Computed values

We ran PET-OMat-S (machine-learned potential) on hexagonal TaHg3 in #187 and found that its V/N is 21.5 Å3/atom.
When orthorhombic C2H6ISb in #61 is calculated with PET-OMAD-S+D3(BJ) (machine-learned potential), the V/N is 12.6 Å3/atom.
When Sb4S3 in R-3m (-0.5% biaxial strain in the (0001) plane) is calculated with r2SCAN+D3(BJ), the V/N is 26.2 Å3/atom.
When Cs2NaYbF6 in Fm-3m is calculated with r2SCAN+rVV10, the V/N is 17.4 Å3/atom.
We ran OFR2 on orthorhombic ordered In1.5Ga0.5NAs in #25 and found that its V/N is 19.9 Å3/atom.
When trigonal ordered Sr0.5Ca0.5AuGa in #164 (uniaxial [0001] strain of -2%) is calculated with PBEsol, the V/N is 22.1 Å3/atom.
We ran SevenNet-0 (machine-learned potential) on orthorhombic Fe3PtNi2 in #65 and found that its V/N is 12.0 Å3/atom.
We ran r2SCAN+rVV10 on tetragonal YFe2CoC in #123 and found that its V/N is 13.0 Å3/atom.
We ran r2SCAN on orthorhombic Ba3Pd2Cd2 in #71 and found that its V/N is 32.5 Å3/atom.
We ran r2SCAN on β-gallium(III) selenide in #9 (uniaxial [001] strain of -1%) and found that its V/N is 25.0 Å3/atom. Experimentally, unstrained Ga2Se3 (Cc) has a volume of 24.56 Å³/atom (diffraction).
We ran PET-OMat-S (machine-learned potential) on tetragonal Cs2Lu2Bi2S in #139 and found that its V/N is 38.6 Å3/atom.
We ran PET-MAD-S 1.6+D3(BJ) (machine-learned potential) on Mo3S4Se2 in Cm and found that its V/N is 18.8 Å3/atom.
We ran HSE06 on VPt3 in P63/mmc (spins alternating (0001) planes) and found that its V/N is 14.7 Å3/atom. Experiment gives VPt3 (Pm-3m) a volume of 14.49 Å³/atom (diffraction).
We ran HSE06 on cubic MoPt3 in #221 ((001) in-plane biaxial strain of +1.5%) and found that its V/N is 15.5 Å3/atom.
When FeSi in P21/c is calculated with r2SCAN, the V/N is 10.8 Å3/atom.
We ran r2SCAN on monoclinic InB2NSb2 in #8 and found that its V/N is 18.9 Å3/atom.
When tetragonal Mg2CuGaSe4 in #82 is calculated with PBEsol, the V/N is 23.9 Å3/atom.
We ran SevenNet-l3i5 (machine-learned potential) on hexagonal PbHSeBr in #186 and found that its V/N is 29.5 Å3/atom.
We ran r2SCAN on tetragonal ordered Ta0.5Nb0.5Al3 in #123 and found that its V/N is 15.7 Å3/atom.
When monoclinic Ca2GaSe4 in #14 is calculated with PBEsol, the V/N is 24.9 Å3/atom.
We ran WC on rhombohedral KFeF6 in #148 and found that its V/N is 13.9 Å3/atom.
When TeO2 in P-421m is calculated with SevenNet-l3i5+D3(BJ) (machine-learned potential) (remark: doubtful: it relaxed to a cell whose proportions differ from the given one's by over 8%), the V/N is 16.3 Å3/atom. In experiments on TeO2 (P41212), the volume is 14.70 Å³/atom (diffraction).
When La4Bi3Te in Cmmm is calculated with r2SCAN, the V/N is 36.3 Å3/atom.
We ran HSE06 on orthorhombic TiNbW2Al12 in #47 (uniaxial [100] strain of +0.5%) and found that its V/N is 15.2 Å3/atom.
When rhombohedral Cs3K2AuP2 in #166 is calculated with PET-OMat-S (machine-learned potential), the V/N is 36.0 Å3/atom.
When hexagonal Ti4AlN3 in #194 is calculated with GFN1-xTB (tight binding), the V/N is 10.2 Å3/atom. Experiment gives Ti4AlN3 (P63/mmc) a volume of 11.33 Å³/atom (diffraction).
We ran PET-MAD-S 1.6+D3(BJ) (machine-learned potential) on In3PAsSb in Pm and found that its V/N is 29.0 Å3/atom.
When BaGa2Se4 in Cccm (+0.75% biaxial strain in the (010) plane) is calculated with vdW-DF2, the V/N is 32.6 Å3/atom.
We ran rev-vdW-DF2 on orthorhombic ScSeCl in #59 and found that its V/N is 24.6 Å3/atom.
We ran r2SCAN on rhombohedral Ga7NP3As3 in #160 and found that its V/N is 20.0 Å3/atom.
We ran SevenNet-l3i5 (machine-learned potential) on rhombohedral Pb2Y2ZnW2O12 in #148 ((0001) in-plane biaxial strain of -0.5%) and found that its V/N is 13.2 Å3/atom.
We ran PET-MAD-S 1.6 (machine-learned potential) on Cu2ZnGeS4 in Ama2 (-1% biaxial strain in the (001) plane) and found that its V/N is 18.4 Å3/atom.